crystal & space group & experimental value & functional & cell volume per atom [A^3/atom] \\
\hline
SiC & Imm2 & SiC (27-layer polytype, R3m): volume = 10.34 Å³/atom (diffraction) & GFN1-xTB (tight binding) & 12 \\
trigonal PbS$_{2}$Se$_{2}$Ti & P3m1, trigonal & - & LDA & 22 \\
orthorhombic CN$_{2}$SiTi$_{4}$ & Pmm2, orthorhombic & - & HSE06 & 13 \\
rhombohedral KLi$_{2}$Sb & R3m, rhombohedral & - & r²SCAN & 30 \\